compound  symmetry  method  atomic volume [Å³ per atom]  expt.
AuCu2AsS4  P-42m  PBE+D4  20  -
Hf$_3$Ta$_2$WN$_6$ (hafnium tantalum tungsten nitride)  P$\bar{6}$  PBE  12  -
cubic zinc sulfide  -  PET-OMat-S (machine-learned potential)  20  volume 19.84 Å³/atom (diffraction)
Pb2ZrTiO6  Fm-3m  PBE  14  -
B19 MoPt  -  PBEsol  15  -
AlB$_2$N$_3$  I$\bar{4}$m2  PET-OMAD-S+D3(BJ) (machine-learned potential)  7  -
In$_2$GaAlN$_4$ (indium gallium aluminum nitride)  Cm  GFN1-xTB (tight binding)  15  -
TeSe  P4/mmm  PET-OMAD-S (machine-learned potential)  26  -